DFT results

We ran MACE-MPA-0 (machine-learned potential) on Co₂HfGa in P4/mmm (biaxial ε_∥ = -3%, (001) plane) and found that its lowest zone-centre optic mode frequency (negative when imaginary) is 105.5 cm-1.

When SnPb₂CGe₂ in I4̄m2 (applied [001]–[110] shear of +1.8%) is calculated with PBEsol+D3(BJ), the calculated bandgap is 0.00 eV.

When YGaV₂O₈ in I4̄ is calculated with r2SCAN, the formation energy per atom is -2.66 eV/atom.

We ran WC on Ti4C2SbP in P-6m2 and found that its density of states within about 0.2 eV of the Fermi energy is 0.502 states/eV per atom.

We ran vdW-DF2 on YPb₂SbO₆ in C2/m (applied [001]–[010] shear of +4.5%) (remark: without LO-TO splitting) and found that its highest optical phonon frequency at Γ is 662 cm-1.

We ran PET-OMat-S (machine-learned potential) on Cd₃HgZn₂S₆ in P3m1 and found that its bulk modulus B is 56 GPa.

We ran Stillinger-Weber (force field) on CdZn₄S₂Te₃ in R3m (biaxial ε_∥ = -0.8%, (101̄0) plane) and found that its volume per atom is 25.6 Å3/atom.

We ran r2SCAN on Ta₂NbAsP₂ in Amm2 and found that its lattice constant a is 3.356 Å, its b-axis length is 10.08 Å, its cell parameter along the c axis is 5.813 Å, its theoretical density is 9.993 g/cc and its mean nearest-neighbor separation is 2.552 Å.

When GeSi₇ in P4̄m2 (biaxial ε_∥ = +3%, (001) plane) is calculated with GFN1-xTB (tight binding), the elastic strain energy is 14.86 meV atom⁻¹ and the mean biaxial stress (tension positive) is 3.418 GPa.

We ran PBEsol+D3(BJ) on Ag₂Zn₂AlGaTe₆ in P1 (at a pressure of 1.5 GPa) and found that its calculated E_g^dir is 0.322 eV.

When BeHg₃S₄ in P4̄3m is calculated with PET-OMAD-S (machine-learned potential), the formation energy per atom is -0.38 eV/atom.

When Ru7Cu in Cmm2 is calculated with PBEsol, the electron-phonon resistivity at 300 K is 34.3 micro-ohm cm.

We ran r2SCAN on BeCdO₂ in I4̄2d (at a pressure of 4.5 GPa) (remark: without LO-TO splitting) and found that its highest optical phonon frequency at Γ is 717 cm-1.

We ran EV93 on Ba₆MgZnO₈ in R32 and found that its electron effective mass m* is 0.69 m_e.

We ran BEEF-vdW on Pt₂SSe₂Te in P3m1 and found that its lowest zone-centre optic mode frequency (negative when imaginary) is 15.70 cm-1.

When GaAl3N4 in P-43m (-0.75% biaxial strain in the (001) plane) is calculated with vdW-DF2, the calculated bandgap is 3.23 eV. In experiments on GaAl3N4 (alloy, P63mc), the band gap is 5.2 eV (film, doped, 295 K, photoluminescence).

We ran MACE-MPA-0 (machine-learned potential) on Ag₂CdPbS₂Se₂ in Fmm2 (applied [100]–[010] shear of +2.4%) and found that its lowest zone-centre optic mode frequency (negative when imaginary) is 32.62 cm-1.

We ran N12 on Al3InAsBi3 in Pmm2 and found that its calculated bandgap is 0.00 eV.

We ran WC on NaMgSb in F4̄3m and found that its harmonic mean of the directional hole effective masses is 0.224 m_e, its Voigt–Reuss–Hill shear modulus is 21.23 GPa, its polycrystalline Young's modulus (Hill) is 52.85 GPa, its single-crystal elastic constant C11 is 63.52 GPa and its single-crystal elastic constant C12 is 20.06 GPa.

When Mg₃CdTe₄ in P4̄3m (at a pressure of 4 GPa) is calculated with HSE06, the calculated E_g^dir is 3.016 eV. In experiments on Mg3CdTe4 (alloy, F-43m), the band gap is 2.8 eV (film).

We ran rVV10 on ScAs₃S₆ in R3m and found that its formation energy per atom is -0.66 eV/atom.

We ran PBEsol on ZrS in P4/nmm and found that its lattice constant a is 3.579 Å, its cell parameter along the c axis is 5.397 Å, its theoretical density is 5.922 g/cc and its mean nearest-neighbor separation is 2.591 Å. Measurements on it find a = 3.55, c = 6.31 Å (diffraction).

When LaMnCo2 in R-3m is calculated with HSE06 (remark: doubtful: it relaxed to a cell whose proportions differ from the given one's by over 8%), the calculated bandgap is 0.00 eV.

We ran PBEsol on ScPd5S in P4/mmm (remark: without LO-TO splitting) and found that its highest optical phonon frequency at Γ is 293 cm-1.

We ran PBEsol+D3 on Ba₂HgP₂ in I4/mmm and found that its lowest zone-centre optic mode frequency (negative when imaginary) is 34.00 cm-1.

We ran r2SCAN+D4 on MgBeZn₂Te₄ in R3m (biaxial ε_∥ = -2.4%, (101̄0) plane) and found that its calculated E_g^dir is 2.236 eV.

When NiAs-type TiAs in P6₃/mmc (at a pressure of 6 GPa) is calculated with r2SCAN, the lattice constant a is 3.606 Å, the cell parameter along the c axis is 5.988 Å, the theoretical density is 6.047 g/cc, the mean nearest-neighbor separation is 2.564 Å, the shortest As–neighbor distance in the first coordination shell is 2.564 Å and the maximum first-shell bond length around arsenic is 2.564 Å. In the lab, TiAs (β, NiAs type, P63/mmc) at ambient pressure shows a = 3.64, c = 6.15 Å.

When Sc₃SeS₂ in Immm is calculated with PBEsol, the lowest zone-centre optic mode frequency (negative when imaginary) is 78.88 cm-1.

When LuSc₂Ga₂N₅ in R3̄m is calculated with PBEsol, the volume per atom is 10.9 Å3/atom.

When AgSc₄AlSe₈ in P4̄2m is calculated with r2SCAN+SOC, the volume per atom is 29.0 Å3/atom.

We ran PBEsol on Au₃SiF₇ in Cm (lattice fixed to that of Ag₃SiF₇) and found that its mean nearest-neighbor separation is 1.879 Å and its mean first-shell distance at the Au site is 2.568 Å.

We ran r2SCAN on TiNiCuAl in F4̄3m (biaxial ε_∥ = +1%, (001) plane) and found that its volume per atom is 13.0 Å3/atom.